formula; space group; method; remark; result; experiment
tetragonal K5AuO2Te; P4/mmm; r2SCAN+rVV10; -; "highest phonon frequency 611 cm-1; highest longitudinal phonon frequency at gamma 605 cm-1; mean phonon frequency 160 cm-1; Debye temperature of the mean phonon frequency 308 K; widest phonon gap 227 cm-1; zero point energy 29.8 meV/atom"; -
α-LAH; P21/c; r2SCAN; -; "highest phonon frequency 1927 cm-1; highest longitudinal phonon frequency at gamma 1923 cm-1; mean phonon frequency 775 cm-1; Debye temperature of the mean phonon frequency 1487 K; widest phonon gap 704 cm-1; zero point energy 144.1 meV/atom"; -
gamma-BiBO; P21/c; r2SCAN; -; "highest phonon frequency 1275 cm-1; highest longitudinal phonon frequency at gamma 1275 cm-1; mean phonon frequency 607 cm-1; Debye temperature of the mean phonon frequency 1164 K; widest phonon gap 0 cm-1; zero point energy 112.8 meV/atom"; -
tetragonal SrMn2P2; I4/mmm; r2SCAN; -; "highest phonon frequency 343 cm-1; highest longitudinal phonon frequency at gamma 341 cm-1; mean phonon frequency 193 cm-1; Debye temperature of the mean phonon frequency 370 K; widest phonon gap 45 cm-1; zero point energy 35.9 meV/atom"; SrMn2P2 (trigonal CaAl2Si2-type, P-3m1): Debye temperature 329 K (single crystal, calorimetric, heat capacity)
trigonal MgZn2N2; P-3m1; r2SCAN; -; "highest phonon frequency 617 cm-1; highest longitudinal phonon frequency at gamma 611 cm-1; mean phonon frequency 300 cm-1; Debye temperature of the mean phonon frequency 575 K; widest phonon gap 0 cm-1; zero point energy 55.7 meV/atom"; -
hexagonal Ca5Cr3O12Cl; P63; r2SCAN+U; -; "highest phonon frequency 944 cm-1; mean phonon frequency 347 cm-1; Debye temperature of the mean phonon frequency 666 K; widest phonon gap 243 cm-1; zero point energy 64.5 meV/atom; isochoric specific heat at 298 K 0.696 J/(g K)"; -
rhombohedral Ag3TiF7; R3m; r2SCAN; -; "highest phonon frequency 580 cm-1; highest longitudinal phonon frequency at gamma 580 cm-1; mean phonon frequency 236 cm-1; Debye temperature of the mean phonon frequency 453 K; widest phonon gap 44 cm-1; zero point energy 43.9 meV/atom"; -
trigonal KCdZn2(BO3)2F; P-31c; r2SCAN; -; "highest phonon frequency 1356 cm-1; highest longitudinal phonon frequency at gamma 1356 cm-1; mean phonon frequency 431 cm-1; Debye temperature of the mean phonon frequency 826 K; widest phonon gap 286 cm-1; zero point energy 80.1 meV/atom"; -
rhombohedral CaMnF6; R-3; r2SCAN+U; -; "highest phonon frequency 716 cm-1; highest longitudinal phonon frequency at gamma 716 cm-1; mean phonon frequency 309 cm-1; Debye temperature of the mean phonon frequency 593 K; widest phonon gap 138 cm-1; zero point energy 57.5 meV/atom"; -
monoclinic cesium fluorosulfonate; P21/c; r2SCAN; -; "highest phonon frequency 1334 cm-1; highest longitudinal phonon frequency at gamma 1334 cm-1; mean phonon frequency 415 cm-1; Debye temperature of the mean phonon frequency 796 K; widest phonon gap 336 cm-1; zero point energy 77.2 meV/atom"; -
Li3BP2O8; P-1; r2SCAN; -; "highest phonon frequency 1271 cm-1; highest longitudinal phonon frequency at gamma 1271 cm-1; mean phonon frequency 546 cm-1; Debye temperature of the mean phonon frequency 1047 K; widest phonon gap 124 cm-1; zero point energy 101.5 meV/atom"; -
tetragonal Sm2Mo2O7; I41/a; r2SCAN+U; -; "highest phonon frequency 726 cm-1; mean phonon frequency 333 cm-1; Debye temperature of the mean phonon frequency 639 K; widest phonon gap 58 cm-1; zero point energy 61.9 meV/atom; isochoric specific heat at 298 K 0.357 J/(g K)"; -
C2H12F6N2Si; Pnnm; r2SCAN+rVV10; -; "highest phonon frequency 3371 cm-1; mean phonon frequency 1144 cm-1; Debye temperature of the mean phonon frequency 2194 K; widest phonon gap 1404 cm-1; zero point energy 212.7 meV/atom; isochoric specific heat at 298 K 1.23 J/(g K)"; -
tetragonal Ca2MgSbN; P4/mmm; r2SCAN; "has imaginary modes; may be too low, without LO-TO splitting"; highest phonon frequency 480 cm-1; -
rhombohedral Ba(NH3)2Br2; R-3m; r2SCAN+rVV10; -; "highest phonon frequency 3494 cm-1; highest longitudinal phonon frequency at gamma 3492 cm-1; mean phonon frequency 1028 cm-1; Debye temperature of the mean phonon frequency 1971 K; widest phonon gap 1677 cm-1; zero point energy 191.1 meV/atom"; -
orthorhombic silver tetrafluoroaurate; Fddd; r2SCAN; -; "highest phonon frequency 590 cm-1; highest longitudinal phonon frequency at gamma 590 cm-1; mean phonon frequency 231 cm-1; Debye temperature of the mean phonon frequency 444 K; widest phonon gap 226 cm-1; zero point energy 43.1 meV/atom"; -
hexagonal HfPdAs; P-62m; r2SCAN; -; "highest phonon frequency 245 cm-1; mean phonon frequency 132 cm-1; Debye temperature of the mean phonon frequency 254 K; widest phonon gap 18 cm-1; zero point energy 24.6 meV/atom; isochoric specific heat at 298 K 0.200 J/(g K)"; -
hexagonal Zr5Pb3Si; P63/mcm; r2SCAN; -; "highest phonon frequency 362 cm-1; mean phonon frequency 150 cm-1; Debye temperature of the mean phonon frequency 289 K; widest phonon gap 77 cm-1; zero point energy 28.0 meV/atom; isochoric specific heat at 298 K 0.192 J/(g K)"; -
NASICON-type Na4Hf2Ge3O12; -; r2SCAN; -; "highest phonon frequency 959 cm-1; highest longitudinal phonon frequency at gamma 959 cm-1; mean phonon frequency 338 cm-1; Debye temperature of the mean phonon frequency 649 K; widest phonon gap 231 cm-1; zero point energy 62.9 meV/atom"; -
monoclinic Cr2VS4; Cm; r2SCAN; -; "highest phonon frequency 381 cm-1; highest longitudinal phonon frequency at gamma 381 cm-1; mean phonon frequency 249 cm-1; Debye temperature of the mean phonon frequency 477 K; widest phonon gap 0 cm-1; zero point energy 46.3 meV/atom"; -
orthorhombic TiP2S6; Fdd2; r2SCAN; -; "highest phonon frequency 619 cm-1; mean phonon frequency 277 cm-1; Debye temperature of the mean phonon frequency 532 K; widest phonon gap 83 cm-1; zero point energy 51.6 meV/atom; isochoric specific heat at 298 K 0.621 J/(g K)"; -
trigonal BaSnTeO6; P312; r2SCAN; -; "highest phonon frequency 695 cm-1; highest longitudinal phonon frequency at gamma 695 cm-1; mean phonon frequency 364 cm-1; Debye temperature of the mean phonon frequency 698 K; widest phonon gap 84 cm-1; zero point energy 67.7 meV/atom"; -
monoclinic K2Sb4O11; C2/m; r2SCAN; -; "highest phonon frequency 856 cm-1; mean phonon frequency 365 cm-1; Debye temperature of the mean phonon frequency 701 K; widest phonon gap 0 cm-1; zero point energy 68.0 meV/atom; isochoric specific heat at 298 K 0.429 J/(g K)"; -
monoclinic NH4Gd(C2O4)2·H2O; P2/c; r2SCAN+rVV10; -; "highest phonon frequency 3565 cm-1; highest longitudinal phonon frequency at gamma 3565 cm-1; mean phonon frequency 921 cm-1; Debye temperature of the mean phonon frequency 1767 K; widest phonon gap 1422 cm-1; zero point energy 171.3 meV/atom"; -